{"formula": "ZrTa2C3", "sg": "P-3m1, No. 164", "xc": "r2SCAN meta-GGA", "formation energy [eV per atom]": -0.9}
{"formula": "ferroelectric LiNbO3", "sg": "R3c, No. 161", "measured": "formation enthalpy = -1342 kJ/mol (rhombohedral, powder, 298 K, oxide melt solution calorimetry with thermochemical cycle)", "xc": "WC", "formation energy [eV per atom]": -2.8}
{"formula": "ZrSiSe", "sg": "P4/nmm, No. 129", "xc": "r2SCAN meta-GGA", "formation energy [eV per atom]": -1.2}
{"formula": "HfTa3Nb2N6", "sg": "Cm, No. 8", "xc": "SevenNet-0 (machine-learned potential)", "formation energy [eV per atom]": -1.2}
{"formula": "MgCd5O6", "sg": "C2", "xc": "revPBE+D3(BJ)", "remark": "doubtful: it includes the strain energy of another functional's geometry", "formation energy [eV per atom]": -1.2}
{"formula": "cubic Si3N4", "measured": "formation enthalpy = -776 kJ/mol (powder, oxide melt drop solution calorimetry)", "xc": "PET-MAD-S 1.6 (machine-learned potential)", "formation energy [eV per atom]": -1.1}
{"formula": "Sr3AsBr3", "sg": "Pm-3m, No. 221", "xc": "DFT-LDA", "formation energy [eV per atom]": -2.1}
{"formula": "In3Se2S", "sg": "Cm", "xc": "optB88-vdW", "remark": "doubtful: it includes the strain energy of another functional's geometry", "formation energy [eV per atom]": -0.6}
{"formula": "ordered PbS0.5Se0.5", "sg": "Pmn21, No. 31", "xc": "DFT (PBEsol)", "formation energy [eV per atom]": -0.5}
{"formula": "SnGeSi6O16", "sg": "C2/m", "xc": "DFT (PBE)", "formation energy [eV per atom]": -2.3}
{"formula": "BaWO4", "sg": "I41/amd, No. 141", "measured": "BaWO4 (I41/a): formation enthalpy = -1703 kJ/mol (298 K)", "xc": "r2SCAN meta-GGA", "formation energy [eV per atom]": -2.8}
{"formula": "HfZrTi2O8", "sg": "P1, No. 1", "xc": "DFT (PBE)", "remark": "doubtful: it includes the strain energy of another functional's geometry", "formation energy [eV per atom]": -3.2}
{"formula": "Ga2ScAlO6", "sg": "R3, No. 146", "xc": "DFT (PBE)", "remark": "doubtful: it includes the strain energy of another functional's geometry", "formation energy [eV per atom]": -2.5}
{"formula": "MnVBi2", "sg": "P-3m1, No. 164", "xc": "DFT-LDA", "remark": "doubtful: it includes the strain energy of another functional's geometry", "formation energy [eV per atom]": 0.4}
{"formula": "Al2NP", "sg": "R3m", "xc": "MACE-MPA-0 (machine-learned potential)", "formation energy [eV per atom]": -0.8}
{"formula": "ordered Al0.75In0.25N", "sg": "P63mc, No. 186", "xc": "PET-OMat-S (machine-learned potential)", "formation energy [eV per atom]": -1.1}
{"formula": "ordered Sr0.25Ca0.75Si2", "sg": "C222, No. 21", "xc": "SCAN", "remark": "doubtful: it includes the strain energy of another functional's geometry", "formation energy [eV per atom]": -0.4}
{"formula": "ordered InP0.5Sb0.5", "sg": "R-3m, No. 166", "xc": "SevenNet-l3i5 (machine-learned potential)", "formation energy [eV per atom]": 0.0}
{"formula": "ordered Na0.75Li0.25H", "sg": "Pm-3m, No. 221", "xc": "r2SCAN+D4", "formation energy [eV per atom]": -0.3}
{"formula": "TiNb7N8", "sg": "Pmm2, No. 25", "xc": "DFT-LDA", "remark": "doubtful: it includes the strain energy of another functional's geometry", "formation energy [eV per atom]": -1.6}
{"formula": "SrAuSi3", "sg": "I4mm", "xc": "DFT (PBEsol)", "formation energy [eV per atom]": -0.4}
{"formula": "TaVO5", "sg": "Pmc21, No. 26", "xc": "r2SCAN meta-GGA", "formation energy [eV per atom]": -2.7}
{"formula": "CdSbS2Cl", "sg": "Pnma", "xc": "DFT (PBE)", "formation energy [eV per atom]": -0.6}
{"formula": "CsRbScTlCl6", "sg": "F-43m, No. 216", "xc": "DFT-LDA", "formation energy [eV per atom]": -2.1}
{"formula": "GaAl3PSb3", "sg": "Amm2", "xc": "PET-MAD-S 1.6 (machine-learned potential)", "formation energy [eV per atom]": -0.3}
{"formula": "InAl2PAs2", "sg": "I-4m2", "xc": "DFT (PBEsol)", "formation energy [eV per atom]": -0.4}
{"formula": "ordered Cd0.2Zn0.8Se", "sg": "I-4m2, No. 119", "xc": "MACE-MPA-0+D3(BJ) (machine-learned potential)", "formation energy [eV per atom]": -0.7}
{"formula": "GeSe2", "sg": "P-3m1, No. 164", "measured": "GeSe2 (phase not stated): formation enthalpy = -90 kJ/mol (298 K)", "xc": "PET-OMAD-S (machine-learned potential)", "remark": "doubtful: it includes the strain energy of another functional's geometry", "formation energy [eV per atom]": -0.2}
{"formula": "1T-SnSe2", "sg": "P-3m1", "measured": "formation enthalpy = -125 kJ/mol (298 K)", "xc": "PBEsol+D3", "formation energy [eV per atom]": -0.4}
{"formula": "Sn4CuAu3", "sg": "P-3m1", "xc": "DFT (PBE)", "formation energy [eV per atom]": -0.2}
{"formula": "BaSrZnTeO6", "sg": "F-43m, No. 216", "xc": "DFT (PBE)", "formation energy [eV per atom]": -1.8}
{"formula": "Sc5AlN6", "sg": "P31m", "xc": "DFT (PBE)", "remark": "doubtful: it includes the strain energy of another functional's geometry", "formation energy [eV per atom]": -1.7}